First-principles data

compound	space group	system	lab value	functional	remark	calculated band gap [eV]
ZrTiO4	C2/m	(100) surface, 5.1 Å film	bulk ZrTiO4 (alloy, Pbcn): band gap 3.65 eV (diffuse reflectance at room temperature)	PBE	-	2.3
polar orthorhombic HfO2	Pca21, #29	-	HfO2 (amorphous): band gap 5.7 eV (electron energy loss spectroscopy)	HSE06@PBE	-	6.2
SnBiSbTe4	R-3m, #166	nanosheet, 1-layer	-	HSE06	doubtful: the step to a band edge, which was taken from another method's bands, may not hold here	1.0
RuGeS	Pmn21	(100) surface, 7.4 Å film	-	PBE0@PBE	-	0.4
wurtzite AgBr	-	(11-20) surface plane, film 8.7 angstroms in thickness	bulk AgBr (phase not stated): band gap 2.71 eV (4.2 K, indirect, optical absorption)	LDA	-	1.5
ordered Si0.5Ge0.5O2	P21/c, #14	-	-	r2SCAN	-	2.5
ordered Hf0.5Zr0.5Ge0.5Si0.5O4	I-4, #82	-	-	HSE06@PBE	-	6.1
AlNbO4	Cmmm, #65	-	-	HSE06	-	2.9
YInO3	Pm, #6	-	YInO3 (P63cm): band gap 3.8 eV (powder, diffuse reflectance edge)	revTPSS	-	2.1
SbGaSe2Te	Cm	-	-	rev-vdW-DF2	-	0.0
In3TeSeS	Cm, #8	nanosheet, 2-layer slab	-	HSE06	-	1.6
HfZrO4	Cmmm	-	-	HSE06@PBE	-	5.7
InAl2P3	-	(010) film, about 12 Å thick ({110} on the underlying cubic axes), with Sb for the outermost P	-	HSE06@PBE	-	0.9
tetragonal TiH2	-	(1 0 1) surface plane, film 10.2 angstroms in thickness	bulk TiH2 (Fm-3m): band gap 0 eV (metallic, no gap)	r2SCAN	-	0.0
ZrTiP2Cl2	Pm	-	-	rVV10	-	1.4
YAl2Sc4N7	C2/m, #12	-	-	PBEsol	-	0.3
rock salt RbCl	-	(0 0 1) surface plane, film 16.4 angstroms in thickness	bulk RbCl (Fm-3m): band gap 8.29 eV	PBE	-	4.8
TlGaSeTe	R3m, #160	-	-	PBE+D3(BJ)	-	0.0
GeSi5	P3m1, #156	-	-	HSE06@PBE	-	1.1
HfSe2	-	nanosheet	-	LDA	-	0.5
Al2Cd	I4/mmm, #139	(1 0 0) surface plane, film 7.6 angstroms in thickness	-	PBE	-	0.0
ordered Cd0.5Zn0.5Se0.5Te0.5	R3m, #160	-	-	revPBE	-	0.7
B2NP	P3m1, #156	(11-20) surface plane, film 8.7 angstroms in thickness	-	PBE	-	0.9
Cs2SnI6	Fm-3m, #225	-	-	B3LYP	-	1.4
ScVNO	R3m, #160	(11-20) surface plane, film 7.5 angstroms in thickness	-	PBEsol	doubtful	0.0
Mn3Ir	P63/mmc	(10-10) surface, 8.8 Å film	bulk Mn3Ir (L12 (AuCu3 type), Pm-3m): band gap 0 eV (metallic, no gap)	PBEsol	doubtful	0.0
InTe	P63/mmc, #194	nanosheet, 1-layer	InTe (P63/mmc): band gap 2.1 eV (film, 1 layer, scanning tunnelling spectroscopy)	HSE06	-	2.3
InGaP2	Cm	-	InGaP2 (phase not stated): band gap 1.8 eV	r2SCAN	-	0.8
Sb	-	film, in (11-20) orientation,, thickness ~11 Å, Ge replacing the outermost Sb atoms	-	HSEsol	-	0.0
monoclinic Ga2S3	Cc, #9	-	optical gap 3.44 eV (α, monoclinic)	HSE06@PBE	-	2.8
AlBAs2	R3m	(11-20) surface, 5.6 Å film	-	HSE06	doubtful: the step to a band edge, which was taken from another method's bands, may not hold here	0.0
PtPdSe2S2	P21/c	(001) surface, 11.2 Å film	-	HSE06@PBE	-	0.5